SnHfTe4 (#36) | r2SCAN+rVV10 | density 7.02 g/cm³ | energy above competing phases 22 meV/atom | cohesive energy 3.91 eV/atom
Y2SiTe (#166) | HSE06+D3 | density 5.33 g/cm³ | energy above competing phases 40 meV/atom
pyrite PtP2 | r2SCAN meta-GGA | volume 15.6 Å³ per atom; vs measured: volume 15.40 Å³/atom (diffraction)
Bi2K3I6Br3(001) surface (#14) | r2SCAN+rVV10 | ionization energy 6.31 eV
Hf2CN(10-14) surface (#166) | the study of adsorption in HSE06 (starting from r2SCAN's structures) | adsorption energy of H by HSE06 0.22 eV
Ni5Ge3 (#15) | r2SCAN meta-GGA | shear modulus 64 GPa | Young's modulus 173 GPa
BiBa3As4(001) surface (#71) | r2SCAN+rVV10 | surface energy 0.57 J/m²
Ga8Rh3Er3(001) surface (#71) | r2SCAN meta-GGA | surface energy 1.23 J/m²